Crystal; Symmetry; System; measured; Method; Remark; Result
tetragonal ordered W0.5Mo0.5O3; P4/n; -; -; HSE06@PBE; -; "theoretical maximum gap around the Fermi energy 2.454 eV; theoretical E_gap (HOMO-LUMO) 2.454 eV"
monoclinic ordered SnS0.75Se1.25; Cm; Bi-on-Sn substitution (Bi_Sn) (site 3 of 4), 25% Bi doping; -; mBJ; -; "theoretical maximum gap around the Fermi energy 0.258 eV; theoretical E_gap (HOMO-LUMO) 0.000 eV"
Bi2Te3; -; atomically thin sheet; -; WC; -; "theoretical maximum gap around the Fermi energy 0.882 eV; theoretical E_gap (HOMO-LUMO) 0.882 eV"
monoclinic ordered Ge0.0625Si0.9375; Cm; -; -; mBJ; -; "theoretical maximum gap around the Fermi energy 0.816 eV; theoretical E_gap (HOMO-LUMO) 0.816 eV"
zinc-blende InN; -; Pb-on-In substitution (Pb_In), 1 in every 16 substituted; undoped InN (zincblende, F-43m): band gap = 0.61 eV (direct); revPBE+D3(BJ); -; "theoretical maximum gap around the Fermi energy 0.292 eV; theoretical E_gap (HOMO-LUMO) 0.000 eV"
orthorhombic ordered Ge0.5Si0.5O2; Cmmm; Cl-on-O substitution (Cl_O) (next to 2 Ge and 1 Si), 1 in every 16 substituted; -; WC; -; "theoretical maximum gap around the Fermi energy 1.721 eV; theoretical E_gap (HOMO-LUMO) 0.000 eV"
tetragonal ordered Ga0.5Al0.5Sb; P-4m2; neutral Al-on-Ga antisite defect (Al_Ga), periodic cell with 32 atoms; -; HSE06@PBE; -; "theoretical maximum gap around the Fermi energy 1.440 eV; theoretical E_gap (HOMO-LUMO) 1.440 eV"
WMoSe2Te2; P3m1; neutral Mo-on-Te antisite (next to 3 Mo), 24-atom cell; -; HSE06; doubtful; theoretical maximum gap around the Fermi energy 0.594 eV
hexagonal Mg2ZnO3; P-6m2; -; -; TPSS; -; "theoretical maximum gap around the Fermi energy 2.120 eV; theoretical E_gap (HOMO-LUMO) 2.120 eV"
Ga2PAs; P2; -; GaP0.5As0.5 (alloy, F-43m): band gap = 2.05 eV; HSE06@PBE; -; "theoretical maximum gap around the Fermi energy 1.956 eV; theoretical E_gap (HOMO-LUMO) 1.956 eV"
monoclinic HfSi7C8; Pm; neutral Si-on-C antisite defect (Si_C) (site 2 of 8), periodic cell with 32 atoms; -; r²SCAN+rVV10; -; "theoretical maximum gap around the Fermi energy 0.840 eV; theoretical E_gap (HOMO-LUMO) 0.840 eV"
orthorhombic HfGe3O8; Cmmm; N-on-O substitution (N_O) (site 1 of 3), 12.5% N doping; -; LDA; doubtful; theoretical maximum gap around the Fermi energy 0.850 eV
W4S3O5; -; neutral S vacancy (V_S) (site 1 of 2) in a sheet, periodic cell with 36 atoms; -; LDA; -; "theoretical maximum gap around the Fermi energy 0.815 eV; theoretical E_gap (HOMO-LUMO) 0.815 eV"
orthorhombic ordered Zr0.75Ti0.25O2; Fmm2; Cl-on-O substitution (Cl_O) (3-fold site), 1 in every 16 substituted; -; r²SCAN; -; "theoretical maximum gap around the Fermi energy 3.068 eV; theoretical E_gap (HOMO-LUMO) 0.453 eV"
rhombohedral ordered MgS0.5Se0.5; R3m; In-on-Mg substitution (In_Mg) (next to 3 S and 1 Se), 1 in every 14 substituted; -; HSE06; -; "theoretical maximum gap around the Fermi energy 2.137 eV; theoretical E_gap (HOMO-LUMO) 0.552 eV; net spin magnetic moment per cell 0.981 μ_B; largest on-site spin moment 0.300 μ_B"
trigonal Al6P5N; P31m; neutral Al vacancy (V_Al) (site 1 of 3), periodic cell with 36 atoms; -; HSE06; -; "theoretical maximum gap around the Fermi energy 0.938 eV; theoretical E_gap (HOMO-LUMO) 0.308 eV; net spin magnetic moment per cell 3 μ_B; largest on-site spin moment 0.316 μ_B"
hexagonal Ti3Si3N8; P-6; -; -; PBE; -; "theoretical maximum gap around the Fermi energy 1.933 eV; theoretical E_gap (HOMO-LUMO) 1.933 eV"
rutile GeO2; P42/mnm; Sb substituting for Ge, 1 in 8; undoped GeO2 (rutile, P42/mnm): band gap = 4.68 eV (10 K, optical absorption); PBE; -; "theoretical maximum gap around the Fermi energy 0.610 eV; theoretical E_gap (HOMO-LUMO) 0.000 eV"
cubic ordered Al0.75In0.25Sb; P-43m; Sn-on-Sb substitution (Sn_Sb), 1 in every 16 substituted; -; PBEsol; -; "theoretical maximum gap around the Fermi energy 0.700 eV; theoretical E_gap (HOMO-LUMO) 0.000 eV"
monoclinic SiO2; C2; neutral Si interstitial (Si_i), periodic cell with 24 atoms; undoped SiO2 (amorphous, fused silica): band gap = 8.9 eV; HSE06@PBE; -; "theoretical maximum gap around the Fermi energy 4.050 eV; theoretical E_gap (HOMO-LUMO) 4.050 eV"
anatase HfO2; -; neutral O vacancy (V_O), periodic cell with 30 atoms; undoped HfO2 (phase not stated): band gap = 5.8 eV (approximate); PBE; -; "theoretical maximum gap around the Fermi energy 2.971 eV; theoretical E_gap (HOMO-LUMO) 1.359 eV"
Mg4ZnO5; C2/m; -; -; PBE0; -; "theoretical maximum gap around the Fermi energy 6.091 eV; theoretical E_gap (HOMO-LUMO) 6.091 eV"
rhombohedral ordered CdS0.6Se0.4; R3m; -; -; PBE; -; "theoretical maximum gap around the Fermi energy 0.716 eV; theoretical E_gap (HOMO-LUMO) 0.716 eV"
rhombohedral InAlO3; R-3; -; -; HSE06@PBE; -; "theoretical maximum gap around the Fermi energy 4.272 eV; theoretical E_gap (HOMO-LUMO) 4.272 eV"